Simulation summary

With r2SCAN+rVV10, for the best-conducting or the mean polarisation, we obtain for cubic CaY₆Bi₂MgSe₆ in Fm-3m, cubic a lowest plasmon energy (best-conducting or mean polarization) of 1.68 eV.
Calculations on Ba3Zn2Ga4 in Cmmm (spin-orbit: if heavy) with r2SCAN with the coupling to phonons yield a linear specific heat coefficient γel (r2SCAN, incl. any SOC correction) of 23.75 mJ/(mol K²).
Calculations on PbWO₄-III (temperature: 300) with Boltzmann equation in r2SCAN yield a direction-averaged lattice contribution to the thermal conductivity at 300 K from Boltzmann transport theory at the r2SCAN level of 0.77 W/(m·K), a minimum over directions of the lattice thermal conductivity κl at 300 K from r2SCAN Boltzmann transport of 0.58 W/(m·K), a κph anisotropy ratio (max/min, 300 K, r2SCAN-BTE) of 1.61, an average frequency-normalised phonon broadening at 300 K at the r2SCAN level of 5.3 % and a wave-like tunneling fraction of the lattice thermal conductivity at 300 K calculated with r2SCAN of 57 %.
With DFT-r2SCAN, we obtain for monoclinic MgAl₂SiN₄ in Pc, monoclinic a volume per atom of 10.5 Å^3/atom.
Calculations on tetragonal PtSe (platinum selenide) in P4₂/mmc, tetragonal (temperature: 300) with DFT-r2SCAN yield a largest principal value of the r2SCAN BTE lattice thermal conductivity tensor at 300 K of 39.54 W/(m·K), a mean κ_lat at 300 K with no phonon–isotope scattering (r2SCAN phonon BTE) of 38.84 W/(m·K), a four-phonon contribution to the total scattering rate of heat-carrying phonons at 300 K (BTE, r2SCAN) of 8.9 %, a Λ50 at 300 K (phonon BTE, r2SCAN) of 176.4 nm, a r2SCAN-BTE κl ∥ a at 300 K of 39.54 W/(m·K) and a b-axis κl at T = 300 K obtained by solving the BTE with the r²SCAN functional of 39.54 W/(m·K).
Calculations on Y5ScN6 in C2/m with derived from AMSET without the carriers' screening of phonons (r2SCAN's bands fitted to HSE06's, with spin-orbit coupling), and from the phonons' Boltzmann equation (r2SCAN) yield a maximum p-type thermoelectric figure of merit at 900 K (κL scaled from 300 K) of 0.52.
Calculations on tetragonal ordered Mg₀.₅Cd₀.₅S in P-4m2, tetragonal (temperature: 300) with Boltzmann equation in PET-MAD, on a structure that the potential relaxed and DFT didn't yield a direction-averaged lattice thermal conductivity at 300 K from the phonon BTE with a machine-learning interatomic potential of 7.98 W/(m·K), a lattice thermal conductivity along the most conductive direction at 300 K from the Boltzmann transport equation with a machine-learned potential of 9.69 W/(m·K), a MLIP-BTE phonon thermal conductivity at 300 K, minimised over all directions of 4.57 W/(m·K), a MLIP-based Boltzmann-transport lattice thermal conductivity anisotropy (highest/lowest direction) at 300 K of 2.12, an isotopically pure mean κL at 300 K (MLIP, BTE) of 8.33 W/(m·K) and a mode-averaged relative phonon linewidth ⟨Γ/ω⟩ (MLFF + BTE, 300 K) of 0.94 %.
With r2SCAN+rVV10, we obtain for Bi2GaI4 in P-421m a D_calc of 6.30 g/cm^3, an energy relative to competing phases of 172 meV/atom, an atomisation energy per atom of 2.20 eV/atom and a density of states at the Fermi level of 0.66 per eV per atom.
With a fit to the RPA's screening (on r2SCAN's bands), we obtain for tetragonal MgBe₄TeSe₄ in I-4, tetragonal an inverse screening length μ of 1.23 Å⁻¹.
With DFT-r2SCAN, we obtain for the (113) facet of tetragonal Pd₅Ag₃Au₄ intermetallic in P-4m2, tetragonal a WF of 5.04 eV.
With DFT-r2SCAN, we obtain for Cs3Cu5O4 in C2/m a total magnetic moment per atom of 0.00 μ_B/atom.
Calculations on Ga5Al3O12 in P1 (temperature: 300) with Boltzmann equation in r2SCAN yield a direction-averaged lattice contribution to the thermal conductivity at 300 K from Boltzmann transport theory at the r2SCAN level of 17.07 W/(m·K), a minimum over directions of the r2SCAN lattice thermal conductivity (LTC) at 300 K of 14.3 W/(m·K), a κph anisotropy ratio (max/min, 300 K, r2SCAN-BTE) of 1.42, a r2SCAN BTE mode-averaged phonon linewidth normalized by frequency at 300 K of 1.02 % and an off-diagonal fraction κOD/κL at 300 K (BTE, r2SCAN) of 2.53 %.
Calculations on CdGaAsS in Pmn21 with r2SCAN+rVV10 yield a total magnetic moment per atom of 0.00 μ_B/atom.
With r2SCAN+U, we obtain for monoclinic Al₂TiV₂O₁₀ (aluminum titanium vanadium oxide) in P2₁/m, monoclinic a volume per atom of 10.7 Å^3/atom.
With B3LYP, we obtain for monoclinic TiO₂ (titanium oxide) in C2/m, monoclinic a volume per atom of 14.5 Å^3/atom. In the lab, TiO2 (P42/mnm) shows a volume of 10.40 Å³/atom (diffraction).
Calculations on monoclinic NbOCl₂ in C2, monoclinic with G₀W₀@r2SCAN (with r2SCAN's spin-orbit coupling added) yield a calculated spin-orbit-corrected G0W0 minimum direct gap of 2.37 eV and a calculated offset of the smallest direct gap above the band gap in G0W0 with SOC of 0.07 eV.
Calculations on orthorhombic Al₄CO₄(010) surface in Cmc2₁, orthorhombic with DFT-r2SCAN yield a surface energy per unit area of 1.46 J/m^2.
Calculations on AgSi2SbAs2 in Cmc21 with HSE06+D3 yield a total magnetic moment per atom of 0.00 μ_B/atom.
With DFT-r2SCAN, we obtain for orthorhombic CoFe₂S₄ (cobalt iron sulfide) in Imma, orthorhombic a volume per atom of 16.4 Å^3/atom.
Calculations on tetragonal Ca₂Cu₃O₄Cl₂ in I4/mmm, tetragonal with r2SCAN+U yield a calculated band gap Eg of 1.26 eV.
With r2SCAN with the coupling to phonons, we obtain for Ti4SiN3 in R-3m an electronic heat capacity coefficient γel (r2SCAN functional) of 10.99 mJ/(mol K²).
With Boltzmann equation in r2SCAN, we obtain for BaLa2In2O7 in P42/mnm an off-diagonal fraction κOD/κL at 300 K (BTE, r2SCAN) of 28.83 % and a r2SCAN BTE mode-averaged phonon linewidth normalized by frequency at 300 K of 4.42 %.
Calculations on triclinic SbAs₉Cl₂₆ in P-1, triclinic with rev-vdW-DF2 yield a total magnetic moment per atom of 0.00 μ_B/atom.
Calculations on monoclinic Bi₂O₅ (bismuth oxide) in C2/c, monoclinic with DFT-HSE06 yield a calculated Eg (direct) of 0.41 eV and a calculated band gap with SOC of 0.40 eV.